Simulation summary

L10 NiPt (P4/mmm, #123)
functional: PBEsol+SOC
magnetic moment: 0.37 μB/atom
expt.: NiPt (disordered, Fm-3m): saturation moment per atom = 0.25 μB (disordered, vibrating sample magnetometer)

MnGeO2 (Cmc21), +1% biaxial strain in the (010) plane
functional: SCAN+rVV10
magnetic moment: 0.00 μB/atom

orthorhombic MnPt₂Ni₅ (Cmmm, #65)
functional: vdW-DF-C09
magnetic moment: 0.84 μB/atom

orthorhombic Co₂PtSnGe (Amm2, #38), pressure: 6 GPa
functional: DFT-PBEsol
magnetic moment: 0.00 μB/atom

tetragonal NiCo₆Al (P4/mmm, #123)
functional: DFT-PBEsol
magnetic moment: 1.13 μB/atom

rhombohedral MnBO₃ (R3̄c, #167), constrained to the YbBO₃ lattice
functional: DFT-HSE06
magnetic moment: 0.80 μB/atom

VSnO4 (I41md), spins up-down-up-down
functional: PBEsol+U
magnetic moment: 0.00 μB/atom

rhombohedral TiVMo₂O₆ (R3, #146), uniaxial strain ∥ [0001]: -1%
functional: DFT-r2SCAN
remark: doubtful
magnetic moment: 0.41 μB/atom

cubic PbVO3 (Pm-3m), on the lattice of BaVO3
functional: SCAN
magnetic moment: 0.20 μB/atom

tetragonal Ca₃Fe₂O₅Cl₂ (I4/mmm, #139)
functional: WC
magnetic moment: 0.65 μB/atom

hexagonal Fe₃Pb (P6₃/mmc, #194), constrained to the Fe₃Sn lattice
functional: DFT-PBEsol
magnetic moment: 1.66 μB/atom

tetragonal CuZrF₆ (copper(II) hexafluorozirconate) (I4/m, #87)
functional: DFT-PBEsol
magnetic moment: 0.12 μB/atom

trigonal V₂Ni₁₂Si₇ (P3̄, #147), constrained to the Hf₂Ni₁₂Si₇ lattice
functional: DFT-HSE06
magnetic moment: 0.29 μB/atom

monoclinic CaTiF₅ (C2/c, #15)
functional: HISS
magnetic moment: 0.14 μB/atom

hexagonal CsTiI₃ (P6₃/mmc, #194), biaxially strained by +2% in the (101̄0) plane
functional: DFT-HSE06
magnetic moment: 0.40 μB/atom

Y3MnAl3Si2 (P-62m)
functional: DFT-r2SCAN
magnetic moment: 0.29 μB/atom

VPd5As (P4/mmm)
functional: PBEsol+SOC
magnetic moment: 0.26 μB/atom

cubic Cr₄AgHgSe₈ (F4̄3m, #216), ↑↑↓↓ spin order
functional: DFT-r2SCAN
magnetic moment: 0.00 μB/atom

UNiSb2 (P4/nmm)
functional: DFT-r2SCAN
remark: not the ground state
magnetic moment: 0.55 μB/atom

orthorhombic CoPt₃ (Cmmm, #65)
functional: HISS
magnetic moment: 0.86 μB/atom
expt.: Co0.25Pt0.75 (Pm-3m): saturation moment per atom = 0.61 μB

CrCo2Se4 (C2/m)
functional: DFT-PBEsol
magnetic moment: 0.26 μB/atom

tetragonal Fe₂NiPt (P4/mmm, #123)
functional: DFT (LDA)
magnetic moment: 1.54 μB/atom

EuMg2Ag4 (I4/mmm)
functional: DFT-HSE06
magnetic moment: 1.02 μB/atom

RhCo3Ag2 (Amm2)
functional: DFT-PBEsol
magnetic moment: 0.99 μB/atom